Simulation summary

PET-OMat-S (machine-learned potential) predicts that Pb2CGe (P3m1) has an atomic volume of 26.1 Å³ per atom.
rSCAN predicts that B2 NiMn has an atomic volume of 12.4 Å³ per atom. Experiment gives it a volume of 13.23 Å³/atom (diffraction).
DFT-r2SCAN predicts that CoNiCuAl₃ (Amm2, no. 38) has an atomic volume of 11.9 Å³ per atom.
r2SCAN+D3(BJ) predicts that In3Ga5Te3Se5 (P3m1) (+1.6% biaxial strain in the (11-20) plane) has an atomic volume of 29.1 Å³ per atom.
DFT-PBE predicts that YPt₃B (Pm3̄m, no. 221) has an atomic volume of 16.3 Å³ per atom.
DFT-r2SCAN gives Co₄HfZrSi₄ (P4/mmm, no. 123) an atomic volume of 13.2 Å³ per atom.
LAK gives TiNbSi2 (Cmmm) (-1.2% biaxial strain in the (001) plane) an atomic volume of 15.4 Å³ per atom.
SevenNet-l3i5 (machine-learned potential) gives ordered Ga₀.₅Al₀.₅N (Pmn2₁, no. 31) an atomic volume of 11.2 Å³ per atom.
DFT-PBE gives Pb₂ZrTiO₆ (Pmm2, no. 25) (+0.5% biaxial strain in the (001) plane) an atomic volume of 14.4 Å³ per atom.
MACE-MPA-0 (machine-learned potential) predicts that Y₂ScAlO₆ (P4/mmm, no. 123) has an atomic volume of 11.6 Å³ per atom.
DFT-PBEsol gives Mg₃Ag₁₃ (P4mm, no. 99) an atomic volume of 16.8 Å³ per atom.
r2SCAN+D4 predicts that trigonal Te (P3₁21, no. 152) (-2% uniaxial strain along [1-100]) has an atomic volume of 34.6 Å³ per atom. In the lab, unstrained Te (P3121) shows a volume of 34.00 Å³/atom (diffraction).
DFT-PBEsol predicts that Mn2O3 (R-3c) (spins ferromagnetic) has an atomic volume of 8.8 Å³ per atom. Experiment gives Mn2O3 (Ia-3) a volume of 10.44 Å³/atom (diffraction).
revPBE predicts that lonsdaleite Ge (-1% uniaxial strain along [11-20]) has an atomic volume of 24.4 Å³ per atom. As measured, unstrained Ge (Fd-3m) has a volume of 22.63 Å³/atom (diffraction).
DFT-PBEsol predicts that Si2CGe (Pm) has an atomic volume of 14.9 Å³ per atom.
PET-OMAD-S+D3(BJ) (machine-learned potential) gives Hg₇S₄Se₃ (R3m, no. 160) an atomic volume of 25.9 Å³ per atom.
PBE+D3 gives Pb2In2O5 (Ima2) an atomic volume of 16.9 Å³ per atom.
DFT-PBE gives InGaAl₂P₄ (P4̄2m, no. 111) an atomic volume of 22.1 Å³ per atom.
Tersoff (force field) predicts that wurtzite GaN (P63mc) (+1.5% biaxial strain in the (0001) plane) has an atomic volume of 11.6 Å³ per atom. Experiment gives unstrained GaN (P63mc) a volume of 11.52 Å³/atom (diffraction).
GFN1-xTB (tight binding) predicts that GaAl4As5 (Imm2) (+0.5% uniaxial strain along [001]) has an atomic volume of 22.2 Å³ per atom.
SevenNet-l3i5 (machine-learned potential) predicts that Pd₃Ni₃GeSi₂ (P6̄, no. 174) (at 8 GPa) has an atomic volume of 12.6 Å³ per atom.
TPSS gives NbWCN (Pmma, no. 51) (-4.5% biaxial strain in the (001) plane) an atomic volume of 10.0 Å³ per atom.
PBE+D3(BJ) predicts that Zr₂Sn₂S₇Se (P3m1, no. 156) (at 2 GPa) has an atomic volume of 21.5 Å³ per atom.
DFT-PBE gives IrNi₇Ge₂Si₆ (Pm, no. 6) an atomic volume of 12.9 Å³ per atom.